Computed values

Pb₂ZrTiO₆ in Pmm2, No. 25 (-1.2% isotropic strain within the (010) plane) was studied in HSE06, where its calculated direct gap Eg,dir equals 3.679 eV.
galena (PbS) in Fm-3m was studied in rSCAN, where its calculated direct gap Eg,dir equals 0.616 eV. Measurements on PbS (Fm-3m) find a smallest direct gap of 0.41 eV (rocksalt, 300 K, direct).
Within Stillinger-Weber (force field), HgZn5Se3Te3 in P3m1 is found to have a C44 of 22.49 GPa, a Hill-averaged Poisson ratio of 0.330, a polycrystalline longitudinal sound velocity of 4.131 km s⁻¹, a polycrystalline transverse sound velocity of 2.081 km s⁻¹ and a Debye temperature from elastic wave velocities of 233.9 K.
ZrTaN₂ in R3̄m, No. 166 (at 6 GPa) was studied in PBEsol, where its V/N equals 11 Å³ per atom.
SnSi₂O₆ in C2, No. 5 was studied in PBEsol (remark: doubtful), where its hole conductivity effective mass (directional harmonic mean) equals 3.123 m₀.
Within SCAN, BiVSe₄ in Cmcm, No. 63 (remark: doubtful: it includes the strain energy of another functional's geometry) is found to have a formation energy from the elements of -0.3 eV atom⁻¹.
MnCoNi₆ in P4/mmm, No. 123 was studied in PBE, where its lattice constant a equals 3.545 angstrom, its c-axis lattice parameter equals 7.113 angstrom, its ρ equals 8.660 g cm⁻³, its mean nearest-neighbor separation equals 2.487 angstrom, its minimum first-shell distance around Ni equals 2.481 angstrom and its longest Ni–neighbour distance in the first coordination sphere equals 2.541 angstrom.
Within PET-OMat-S (machine-learned potential), CoNi₂Si₆ in P3̄m1, No. 164 (-3% isotropic strain within the (0001) plane) is found to have a strain energy Es of 17.91 meV/atom and a ⟨σ∥⟩ (tension positive) of -7.845 GPa.
Within PBE+D3(BJ), TaNb₂Se₆ in C2/m, No. 12 (+1.5% isotropic strain within the (001) plane) is found to have a near-Fermi-level density of states (DOS, window half-width ≈ 0.2 eV) of 0.477 states/eV per atom, a strain energy Es of 4.420 meV/atom and a ⟨σ∥⟩ (tension positive) of 2.327 GPa.
Within SevenNet-0 (machine-learned potential), TaNbP₂ in Imm2, No. 44 (+1.2% isotropic strain within the (010) plane) (remark: without LO-TO splitting) is found to have a highest phonon wavenumber at q = 0 (without LO–TO splitting) of 312 cm^-1.
Within PET-MAD-S 1.6 (machine-learned potential), Sn₆GeSi₉ in R3m, No. 160 ([112̄0] axis strained uniaxially by -0.5%) is found to have a V/N of 25 Å³ per atom.
SnSi₅C₆ in P3m1, No. 156 was studied in PBEsol, where its V/N equals 11 Å³ per atom.
Within WC, TiSn in P63mc is found to have a magnetic moment of 0.4 Bohr magnetons per atom.
Sn₆SSe₂Te₃ in C2/m, No. 12 was studied in LAK (remark: doubtful: it includes the strain energy of another functional's geometry), where its formation energy from the elements equals -0.2 eV atom⁻¹.
Within PBEsol, Sc3Al2InN6 in C2/m (+3% biaxial strain in the (001) plane) is found to have a calculated direct gap Eg,dir of 0.752 eV.
Within LDA, L10 NiFe in P4/mmm, No. 123 ([100] axis strained uniaxially by +1.5%) is found to have a near-Fermi-level density of states (DOS, window half-width ≈ 0.2 eV) of 0.724 states/eV per atom, a Fermi-surface average of vF of 4.042 10⁵ m/s, a degree of spin polarisation around EF of -10.01 %, a maximum local spin moment of 2.373 Bohr magnetons, a strain energy Es of 2.193 meV/atom and a stress along the uniaxial loading direction (positive for tension) of 4.723 GPa. As measured, unstrained NiFe (alloy, Fm-3m) has an ordered moment of 2.6 μB (for Fe, neutron diffuse scattering).
L12 Pd₃Fe in Pm3̄m, No. 221 was studied in BLYP, where its V/N equals 16 Å³ per atom.
Within PBE, Hg2STe in P4/mmm (remark: doubtful: it includes the strain energy of another functional's geometry) is found to have a formation energy from the elements of 0.1 eV atom⁻¹.
Within PBE, AuCuSn₂ in Pmma, No. 51 ([010] axis strained uniaxially by +1.5%) is found to have a longest Au–neighbour distance in the first coordination sphere of 2.951 angstrom and a mean strain normal to the load axis of -0.570 %.
Within PBE, SrCaTiO4 in I4mm (-2% biaxial strain in the (001) plane) is found to have a lattice constant a of 3.810 angstrom, a c-axis lattice parameter of 12.50 angstrom, a ρ of 4.385 g cm⁻³, a mean nearest-neighbor separation of 2.075 angstrom, a minimum first-shell distance around Sr of 2.407 angstrom and a longest Sr–neighbour distance in the first coordination sphere of 2.703 angstrom.
Within PBE, InGa₃Sb₂P₆ in P4̄m2, No. 115 (at the lattice parameters of InGa₃Al₂P₆) is found to have a calculated VBM–CBM gap of 0.0 eV.
MgNiO₂ in Fd3̄m, No. 227 was studied in PBE, where its me* equals 1.25 m₀.
Within PBE+U, Gd₂Y₂Fe₃C₆ in R3̄m, No. 166 is found to have a lattice constant a of 5.515 angstrom and a c-axis lattice parameter of 21.76 angstrom.
La₃YO₆ in Pm, No. 6 was studied in PBEsol, where its formation energy from the elements equals -3.5 eV atom⁻¹.